PET-OMat-S (machine-learned potential) gives LuCoC2 (No. 129) a lowest zone-center optical phonon frequency (negative if imaginary) of 101.9 1/cm.
Tersoff (force field) predicts that Ge (Ia-3) (remark: without LO-TO splitting) has an ω_max(Γ) of 300 1/cm. In experiments on Ge (diamond, Fd-3m), the highest zone-centre phonon is 300.7 cm⁻¹ (single crystal, 298 K, Raman scattering).
BEEF-vdW gives Hf5Sb4 (No. 87) (on the lattice of Hf5Bi4) a computed band gap E_g of 0.00 eV.
rev-vdW-DF2 predicts that Ta4Te7S (No. 6) (+3% biaxial strain in the (001) plane) has a V/N of 26.6 Å³/atom.
HSE06 hybrid DFT gives TaV3O8 (No. 148) (on the lattice of TaIr3O8) a computed band gap E_g of 0.00 eV.
r2SCAN meta-GGA predicts that TiTa6Nb2 (No. 164) has a V/N of 17.9 Å³/atom.
revPBE0 predicts that C4H10N2O2 (No. 62) (+1.6% biaxial strain in the (100) plane) has a computed E_g^dir of 6.935 eV.
r2SCAN+rVV10 predicts that Ta2Pt2Se5Te3 (No. 156) has a V/N of 24.2 Å³/atom.
DFT-LDA gives LiRhNiGa (No. 216) a K_0 of 171 GPa.
MACE-MPA-0+D3(BJ) (machine-learned potential) gives Li2Ga2SiS6 (No. 9) (remark: without LO-TO splitting) an ω_max(Γ) of 565 1/cm.
HSE06 hybrid DFT predicts that Al2Se3 (aluminum selenide) (No. 33) (-1.6% uniaxial strain along [100]) has a computed E_g^dir of 1.941 eV. Experimentally, unstrained Al2Se3 (wurtzite, P63mc) has a band gap of 3.1 eV (298 K).
DFT (PBEsol) gives Sm2O2Se (No. 164) a D_calc of 7.654 g cm⁻³, a ⟨d_NN⟩ of 2.441 angstrom, a unit cell dimension a of 3.874 angstrom, a cell parameter along the c axis of 6.871 angstrom and an average distance from the Sm site to its 4 nearest neighbors of 2.307 angstrom. In experiments on it, a = 3.922 Å (single crystal, 100 K, single-crystal X-ray diffraction).
r2SCAN meta-GGA gives Si5S6 (No. 12) (-1.6% uniaxial strain along [100]) a unit cell dimension a of 6.132 angstrom, a lattice parameter b of 10.77 angstrom, a cell parameter along the c axis of 6.256 angstrom, a D_calc of 2.821 g cm⁻³, a ⟨d_NN⟩ of 2.353 angstrom and a d_min(Si–first shell) of 2.336 angstrom.
LAK gives SrGa2PtO6 (No. 148) an onset energy of strong light absorption (abs. coeff. 10/μm) of 4.633 eV, a R(589 nm) of 12.50 %, a refractive index at 589 nm of 2.094, an imaginary refractive index (589 nm) of 0.000, a refractive index at 193 nm of 1.674 and an imaginary refractive index (193 nm) of 1.951.
HSE12s+SOC gives Pb4CdS2Se3 (R-3m) a computed E_g^dir of 0.407 eV and a reciprocal of the direction-averaged inverse hole effective mass of 0.132 m₀.
DFT (PBEsol) gives InSnO3 (P-31m) (-0.8% biaxial strain in the (0001) plane) an onset energy of strong light absorption (abs. coeff. 10/μm) of 2.673 eV, a R(589 nm) of 16.77 %, a refractive index at 589 nm of 2.350, an imaginary refractive index (589 nm) of 0.268, a refractive index at 193 nm of 1.792 and an imaginary refractive index (193 nm) of 0.812.
r2SCAN meta-GGA predicts that ilmenite-type magnesium titanate (-1.5% uniaxial strain along [0001]) has a V/N of 10.1 Å³/atom. In experiments on unstrained MgTiO3 (R-3), the volume is 10.25 Å³/atom (diffraction).
r2SCAN meta-GGA gives In4AlN2As3 (No. 8) an enthalpy of formation of -0.15 eV per atom.
WC predicts that TaNb3As4 (No. 11) (at 3 GPa) has a D(E) averaged from about 0.4 eV below to about 0.4 eV above E_F of 0.627 states/eV per atom.
WC predicts that tetragonal platinum(II) sulfide has a V/N of 18.4 Å³/atom. As measured, PtS (P42/mmc) has a volume of 18.36 Å³/atom (diffraction).
GLLB-SC predicts that C4H7BrINTe2 (No. 9) (at 9 GPa) has an average electron effective mass of 1.48 m₀.
DFT (PBEsol) gives AlIn (Amm2) a D_calc of 5.517 g cm⁻³ and a ⟨d_NN⟩ of 3.110 angstrom.
r2SCAN meta-GGA gives tetragonal thallium indium ditelluride (No. 140) (-3% biaxial strain in the (100) plane) a V/N of 33.0 Å³/atom. In the lab, unstrained TlInTe2 (I4/mcm) shows a volume of 32.28 Å³/atom (diffraction).
SOGGA gives AlGaO3 (C2/c) (+0.8% biaxial strain in the (001) plane) a computed E_g^dir of 3.019 eV. When AlGaO3 (alloy, R-3c) is measured, the band gap is 6.45 eV (film, XPS energy-loss onset).